DFT results

GGA-PBEsol run on HfZnGa₂ (P4/mmm) finished: enthalpy of formation = -0.43 eV per atom
r²SCAN run on ZnInON (Pca2₁) finished: enthalpy of formation = -0.83 eV per atom
r²SCAN+rVV10 run on Cs₂InGaTe₄ (I-42m) finished: enthalpy of formation = -0.89 eV per atom
HSE run on BeAl₂O₄ (Pnma) finished: enthalpy of formation = -3.09 eV per atom; vs measured: formation enthalpy = -2301 kJ/mol (298 K, Kubaschewski's thermochemical tables)
r²SCAN run on Ga (P6₃/mmc) finished: enthalpy of formation = 0.14 eV per atom
r²SCAN run on Cs₄SrO₃ (Pbca) finished: enthalpy of formation = -1.47 eV per atom
r²SCAN run on LaMnSbO (P4/nmm) finished: enthalpy of formation = -2.02 eV per atom
r²SCAN+U run on Pb₃Mg₂GeV₂O₁₂ (I4₁/acd) finished: enthalpy of formation = -2.22 eV per atom
r²SCAN run on PaCu₃ (Pmmn) finished: enthalpy of formation = 0.10 eV per atom
vdW-DF3-opt2 run on Na₄Li₂GeSbS₂ (I4/mmm) finished: enthalpy of formation = -0.78 eV per atom
r²SCAN+D4 run on WSeS (P-3m1) finished: enthalpy of formation = -0.76 eV per atom
GGA-PBEsol run on Os₄GeSi₃ (P4/mmm) finished: enthalpy of formation = -0.28 eV per atom
r²SCAN run on CaCoAl4As2 (R-3m) finished: enthalpy of formation = -0.69 eV per atom
r²SCAN run on Mg₃BiN (P6₃/mmc) finished: enthalpy of formation = -0.64 eV per atom
r²SCAN+rVV10 run on Ag₂TaNbO₆ (R3) finished: enthalpy of formation = -2.19 eV per atom
r²SCAN run on BaTiHO₂ (P4/mmm) finished: enthalpy of formation = -2.45 eV per atom